Computed values

| Compound | Space group | System | measured | Functional | Remark | ω_max(Γ) [cm⁻¹] |
|---|---|---|---|---|---|---|
| hcp ruthenium | #194 | - | - | GFN1-xTB (tight binding) | without LO-TO splitting | 197 |
| D022 niobium trialuminide | #139 | ε_biax = +2.25% in the (001) plane | - | MACE-MPA-0 (machine-learned potential) | without LO-TO splitting | 322 |
| half-Heusler yttrium palladium bismuthide | - | - | - | r²SCAN | without LO-TO splitting | 158 |
| α-cobalt | #194 | - | - | DFT-LDA | without LO-TO splitting | 297 |
| GeSi3 | Imm2 | +1.5% biaxial strain in the (010) plane, other dimensions held | Si0.75Ge0.25 (diamond-type random alloy, Fd-3m): highest zone-centre phonon = 502 cm⁻¹ (film, 300 K, Raman scattering) | Tersoff (force field) | without LO-TO splitting | 507 |
| AgBa2Sb | #225 | - | - | optB88-vdW | without LO-TO splitting | 89 |
| cubic lithium iodide | - | - | LiI (Fm-3m): highest zone-centre phonon = 144 cm⁻¹ (film, far-infrared transmission) | DFT-LDA | without LO-TO splitting | 171 |
| AlN (aluminum nitride) | #225 | under biaxial strain of +1.6% in the (111) plane, other dimensions fixed | AlN (F-43m): highest zone-centre phonon = 646 cm⁻¹ (film, infrared spectroscopic ellipsometry) | PET-MAD-S 1.6 (machine-learned potential) | without LO-TO splitting | 404 |